{"compound": "BaSi", "space_group": "Cmcm", "system": "at 1.5 GPa", "method": "PBE", "V/N [Å3/atom]": 30.5, "experiment": "BaSi (Cmcm) at ambient pressure: volume = 30.97 Å³/atom (diffraction)"}
{"compound": "TiTaAl2", "space_group": "Pmmm", "system": "at 3 GPa", "method": "EAM (force field)", "remark": "doubtful: it relaxed to a cell whose proportions differ from the given one's by over 8%", "V/N [Å3/atom]": 17.1}
{"compound": "Co2RhNiP2", "space_group": "P-62m", "method": "PBE", "V/N [Å3/atom]": 11.7}
{"compound": "Sc2Ge2Te5", "space_group": "P-3m1", "system": "+0.75% biaxial strain in the (0001) plane", "method": "rev-vdW-DF2", "V/N [Å3/atom]": 28.8}
{"compound": "Zn2SSe", "space_group": "P3m1", "system": "+0.5% biaxial strain in the (0001) plane", "method": "PBE+D3(BJ)", "V/N [Å3/atom]": 21.7}
{"compound": "AgBiPCl", "space_group": "Pmn21", "system": "+1.5% uniaxial strain along [100]", "method": "r2SCAN+rVV10", "V/N [Å3/atom]": 23.6}
{"compound": "sulphotsumoite (Bi3Te2S)", "method": "PBE+D3(BJ)", "V/N [Å3/atom]": 31.3}
{"compound": "pyrite-type NiS2", "space_group": "Pa-3", "system": "+2% biaxial strain in the (001) plane", "method": "PET-MAD-S 1.6 (machine-learned potential)", "V/N [Å3/atom]": 14.9, "experiment": "unstrained NiS2 (Pa-3): volume = 15.24 Å³/atom (135 K, diffraction)"}
{"compound": "HfTiO4", "space_group": "P4/mmm", "method": "MACE-MPA-0 (machine-learned potential)", "V/N [Å3/atom]": 10.2}
{"compound": "W", "method": "MACE-MPA-0 (machine-learned potential)", "V/N [Å3/atom]": 16.0, "experiment": "volume = 15.85 Å³/atom (298 K, diffraction)"}
{"compound": "La5AlO9", "space_group": "P3m1", "method": "AM05", "V/N [Å3/atom]": 15.1}
{"compound": "Te-I", "system": "+2% uniaxial strain along [11-20]", "method": "LDA", "V/N [Å3/atom]": 31.2, "experiment": "unstrained Te (P3121): volume = 34.00 Å³/atom (diffraction)"}
{"compound": "NbMoN2", "space_group": "P-3m1", "system": "+1.6% biaxial strain in the (0001) plane", "method": "PBE", "V/N [Å3/atom]": 10.7}
{"compound": "PtNi3Ge4", "space_group": "R3", "method": "PBEsol", "V/N [Å3/atom]": 13.5}
{"compound": "TaNbCo4", "space_group": "P-6m2", "system": "-2.4% biaxial strain in the (0001) plane", "method": "SevenNet-0 (machine-learned potential)", "V/N [Å3/atom]": 12.5}
{"compound": "Ti2Ta2NbCo5", "space_group": "P4/mmm", "method": "vdW-DF", "V/N [Å3/atom]": 14.2}
{"compound": "Ge3Si3N8", "space_group": "P-6", "system": "-1.5% uniaxial strain along [1-100]", "method": "PBEsol", "V/N [Å3/atom]": 11.4}
{"compound": "TiSn", "space_group": "P63/mmc", "method": "PBEsol", "V/N [Å3/atom]": 26.1}
{"compound": "In2AlN2Sb", "space_group": "P3m1", "method": "PET-OMAD-S (machine-learned potential)", "V/N [Å3/atom]": 18.2}
{"compound": "MgCdSeTe", "space_group": "P3m1", "method": "PET-MAD-S 1.6 (machine-learned potential)", "V/N [Å3/atom]": 31.1}
{"compound": "Ge4SSe3", "space_group": "P-1", "method": "r2SCAN+rVV10", "V/N [Å3/atom]": 22.9}
{"compound": "HfTaMo2Si4", "space_group": "Pmmm", "method": "PBE", "V/N [Å3/atom]": 15.5}
{"compound": "cubic SrF2", "space_group": "Fm-3m", "system": "at 4 GPa", "method": "PBE+D4", "V/N [Å3/atom]": 15.7, "experiment": "SrF2 (Fm-3m) at ambient pressure: volume = 15.54 Å³/atom (diffraction)"}
{"compound": "PbC", "space_group": "P-6m2", "method": "LDA", "V/N [Å3/atom]": 16.3}
{"compound": "wurtzite ZnS", "space_group": "P63mc", "system": "+0.8% uniaxial strain along [11-20]", "method": "Stillinger-Weber (force field)", "V/N [Å3/atom]": 19.8, "experiment": "unstrained ZnS (P63mc): volume = 19.81 Å³/atom (diffraction)"}
{"compound": "FeSi-type OsSi", "space_group": "P213", "method": "PBE", "V/N [Å3/atom]": 13.7, "experiment": "volume = 13.22 Å³/atom (diffraction)"}
{"compound": "Mg8S7Se", "space_group": "P3m1", "system": "-1% uniaxial strain along [1-100]", "method": "SevenNet-l3i5 (machine-learned potential)", "V/N [Å3/atom]": 23.5}
{"compound": "GeSi5C2", "space_group": "R3m", "system": "+2% biaxial strain in the (0001) plane", "method": "PBEsol", "V/N [Å3/atom]": 14.7}
{"compound": "Cd3MgSe4", "space_group": "R-3m", "method": "PET-OMat-S (machine-learned potential)", "V/N [Å3/atom]": 23.1}
{"compound": "Pb2Cd3S4Se", "space_group": "Imm2", "system": "+1.5% biaxial strain in the (001) plane", "method": "PET-MAD-S 1.6+D3(BJ) (machine-learned potential)", "V/N [Å3/atom]": 29.5}
{"compound": "W5GeSi9", "space_group": "Fmm2", "method": "PET-MAD-S 1.6 (machine-learned potential)", "V/N [Å3/atom]": 13.5}
{"compound": "ZnSiN2", "space_group": "P-6m2", "system": "at 4 GPa", "method": "rev-vdW-DF2", "V/N [Å3/atom]": 11.4}